Formula  Symmetry  Method  Volume per atom [Å3/atom]  expt.
Ru2Ta  Pnma  r2SCAN  15.0  -
Ti2NH  I41/amd  r2SCAN  9.4  -
Be3SiPS2Cl3  Pna21  r²SCAN+rVV10  18.2  -
PtNi2  Amm2  r2SCAN  12.3  -
Ag14Sb12O37  P3  r2SCAN  14.2  -
BiNaTe2  Fd-3m  r²SCAN+rVV10  32.1  -
Ga2In2Ti7B8  P-3m1  r2SCAN  12.2  -
B2TeF6  P21  r²SCAN+rVV10  17.0  -
PdSm2BaO5  P4/mbm  r2SCAN  14.6  volume 14.52 Å³/atom (diffraction)
Cu3K2Si4O8Te2  P-3m1  r2SCAN  19.6  -
K2SbH  P31  r²SCAN+rVV10  36.1  -
BaTeSe3  Pnma  r²SCAN+rVV10  29.9  -
Li2Ca2MgSn2Te6  R3m  r²SCAN+rVV10  28.9  -
Cs2Nb3Sb3  P-6m2  r²SCAN+rVV10  34.0  -
EuO  Fm-3m  r2SCAN  16.1  volume 17.01 Å³/atom (diffraction)
PdYTe2  P-3m1  r²SCAN+rVV10  28.5  -
kyanite (Al2SiO5)  -  r²SCAN+rVV10  9.1  volume 9.19 Å³/atom (diffraction)
MoTe2  P-62c  r²SCAN+D4  27.2  MoTe2 (P63/mmc): volume 24.96 Å³/atom (diffraction)
Cd3Te2F2  P42/nmc  r²SCAN+rVV10  24.9  -
millerite (NiS)  R3m  r2SCAN  13.9  volume 13.96 Å³/atom (diffraction)
TlLiNaRbF6  P21  r2SCAN  15.4  -
Ag2Ba3O5  Pbca  r2SCAN  17.8  -
LaNdWO6  I41cd  r2SCAN  14.7  -
Zn2HgTe3  Cc  r²SCAN+rVV10  30.1  -